Crystal	Symmetry	Case	Theory	Remark	Result	measured
CdFeTa$_{2}$O$_{7}$	Ima2, orthorhombic	-	r²SCAN	-	net moment 0.00 μB/atom	-
AgC$_{6}$	P6/mmm, hexagonal	-	LDA	-	density of states within about 0.2 eV of the Fermi level 0.131 states/eV per atom	-
ordered Sn$_{0.5}$Ge$_{0.5}$	F$\bar{4}$3m, cubic	-	GFN1-xTB (tight binding)	-	volume 28.3 Å³/atom	-
GaSe	-	sheet	GLLB-SC	-	hole mass (harmonic mean over directions) 2.810 m_e	-
MnSe	I$\bar{4}$m2, tetragonal	-	HSE	-	largest spin moment on one atom 4.326 μB	-
ordered MgSe$_{0.75}$S$_{0.25}$	Pm$\bar{3}$m, cubic	applied [001]–[110] shear of +1.2%	GLLB-SC	-	calculated band gap 4.02 eV	-
ordered Ge$_{0.75}$Si$_{0.25}$O$_{2}$	C2/m, monoclinic	-2.4% strain along [100], no Poisson relaxation	GGA-PBEsol	-	energy relative to the unstrained cell 5.292 meV/atom; uniaxial stress, positive in tension -8.038 GPa	-
ReMoSSe3	P3m1	-	r²SCAN	doubtful: it includes the strain energy of another functional's geometry	energy of formation -0.47 eV/atom	-
WMo4C5	Amm2	+1.6% biaxial strain in the (001) plane	BLYP	-	density of states within about 0.2 eV of the Fermi level 0.208 states/eV per atom	-
Sc$_{2}$InGaN$_{4}$	P3m1, trigonal	fixed Sc$_{2}$InAlN$_{4}$ cell	GGA-PBEsol	-	hole mass (harmonic mean over directions) 0.632 m_e	-
SnSi$_{3}$C$_{2}$Ge$_{2}$	P3m1, trigonal	-	MACE-MPA-0 (machine-learned potential)	-	energy of formation 0.14 eV/atom	-
layered Li$_{2}$MnO$_{3}$	-	-0.8% strain applied along the [010] axis	LDA	doubtful	hole mass (harmonic mean over directions) 3.309 m_e	-
SnGe$_{2}$O$_{6}$	C2, monoclinic	ordered C2 structure with 67% unlike-atom pairs	r²SCAN	-	lattice constant a 9.151 Å; lattice constant b 4.938 Å; lattice constant c 5.856 Å; density 4.518 g/cm³; mean distance to the nearest neighbour 1.769 Å	-
inverse Heusler Mn$_{2}$CoGe	-	+0.5% strain applied along the [001] axis	SCAN	doubtful	net moment 0.75 μB/atom	unstrained Mn2CoGe (F-43m): saturation moment per atom 0.7475 μB (polycrystal, 5 K, SQUID)
SrCeO$_{3}$	P3m1, trigonal	-	MACE-MPA-0 (machine-learned potential)	-	volume 15.7 Å³/atom	-
ordered Mg$_{0.5}$Zn$_{0.5}$O	P3m1, trigonal	-	GGA-PBEsol	-	calculated band gap 1.50 eV	Mg0.5Zn0.5O (alloy): band gap 4.5 eV (film)